Calculated properties

## EuAl2Si2O8 in P-3, No. 147
r2SCAN + spin-orbit coupling results
orbital moment per Eu atom (M ∥ c): 0.006 μB
Eu orbital moment for magnetization along the a axis: 0.006 μB

## AuSc7S5 in Cmcm, No. 63
r2SCAN results
electric field gradient Vzz at Au: -18.6 ×10²¹ V/m²
η of the EFG at Au: 0.84
absolute value of the nuclear quadrupole coupling constant of gold: 246 MHz
highest zero-field quadrupole resonance frequency of the Au nuclei: 137 MHz

## Ga2TeS2 in Cc, No. 9
r2SCAN+rVV10 results
Ga a-axis RMS displacement at 298 K: 0.107 angstrom
rms displacement of Ga along the b axis at 298 K: 0.111 angstrom
√⟨u_c²⟩ of Ga at 298 K: 0.104 angstrom
Te a-axis RMS displacement at 298 K: 0.109 angstrom
rms displacement of Te along the b axis at 298 K: 0.105 angstrom
√⟨u_c²⟩ of Te at 298 K: 0.096 angstrom

## BaTm2ZnO5 in Pnma, No. 62
r2SCAN results
effective mass of the electron polaron: 1.4 m_0

## ZrIr2Si2 in I4/mmm, No. 139
r2SCAN results
electric field gradient Vzz at Ir: 5.80 ×10²¹ V/m²
η of the EFG at Ir: 0.00

## α-GeTe in R3m, No. 160
revPBE results
K0: 26 GPa
measured: bulk modulus = 36.7 GPa (resonant ultrasound spectroscopy at room temperature)

## La6Ir2Se3S in C2/m, No. 12
r2SCAN+rVV10 results
electric field gradient Vzz at Ir: -11.4 ×10²¹ V/m²
η of the EFG at Ir: 0.56
absolute value of the nuclear quadrupole coupling constant of iridium: 224 MHz
highest zero-field quadrupole resonance frequency of the Ir nuclei: 118 MHz

## Ra3GaO5 in I4/mcm, No. 140
HSE06 results
maximum absolute site-projected moment within O spheres: 0.84 μB

## Ag2InAlO4 in P-3m1, No. 164, Mg atom occupying an In lattice site, equilibrated with the crystal's decomposition phases
r2SCAN with HSE06 band edges results
formation energy at the VBM for charge state 0: 0.82 eV
formation energy at the VBM for charge state -1: 0.99 eV

## 3R-AgScO2, Ag interstitial, equilibrated with the crystal's decomposition phases
r2SCAN with HSE06 band edges results
formation energy at the VBM for charge state +1: 0.51 eV

## BaAgAuF6 in C2, 197Au Mössbauer spectrum
r2SCAN results
Mössbauer quadrupole splitting of gold: -1.51 mm/s
electric field gradient Vzz at Au: -14.1 ×10²¹ V/m²
η of the EFG at Au: 0.31

## Y5Ni2Al in I4/mcm
r2SCAN results
number of electrons outside the atoms per formula unit: 0.08

## SrEu2SbI3 in P4/mmm, No. 123
r2SCAN+U results
paramagnetic Curie temperature θp: -27 K

## Hg2ZnS3 in P3m1
r2SCAN results
polaronic hole mass: 0.81 m_0

## SrIrZnGa in R3m, No. 160
r2SCAN results
electric field gradient Vzz at Ir: 21.5 ×10²¹ V/m²
η of the EFG at Ir: 0.00

## Sc4Co3Ag in P4/mmm, No. 123
r2SCAN + spin-orbit coupling results
magnetocrystalline anisotropy coefficient: 0.044 MJ/m³
magnetic anisotropy energy (MAE): 0.012 meV per magnetic atom

## CdSnSbAs in Cc, No. 9
GW (G0W0@HSE06) results
calculated minimum direct band gap: 0.20 eV

## K3Al2As3 in P21/m, No. 11, Mn atom occupying an Al lattice site
r2SCAN+rVV10 with HSE06 band edges results
charge-state transition level (0/1−) referenced to the VBM: 0.64 eV
charge-state transition level (0/1−) under the CBM: 1.45 eV

## Sc3CuZn in Cmcm, No. 63
r2SCAN results
elastic modulus c13: 41.7 GPa

## Co4Ir in Imma, No. 74
r2SCAN + spin-orbit coupling results
orbital moment per Ir atom (M ∥ c): 0.114 μB
Ir orbital moment for magnetization along the a axis: 0.111 μB

## Tm6UO12 in R-3, No. 148, Nb atom occupying a U lattice site, growth conditions giving the lowest defect formation energy
r2SCAN with HSE06 band edges results
formation energy at the VBM for charge state 0: 1.35 eV
formation energy at the VBM for charge state -1: 2.29 eV

## Hf2Co2Ir in P4/mbm, No. 127, recoil-free γ-ray resonance absorption by iridium-193
r2SCAN results
Mössbauer quadrupole splitting of iridium: 3.24 mm/s
electric field gradient Vzz at Ir: 21.0 ×10²¹ V/m²
η of the EFG at Ir: 0.00

## CaCo2Ga in P63/mmc
r2SCAN + spin-orbit coupling results
magnetocrystalline anisotropy coefficient: 0.064 MJ/m³
magnetic anisotropy energy (MAE): 0.015 meV per magnetic atom

## Pt3AuB in C2/m, 197Au Mössbauer spectrum
r2SCAN results
Mössbauer quadrupole splitting of gold: 1.29 mm/s
electric field gradient Vzz at Au: 11.8 ×10²¹ V/m²
η of the EFG at Au: 0.39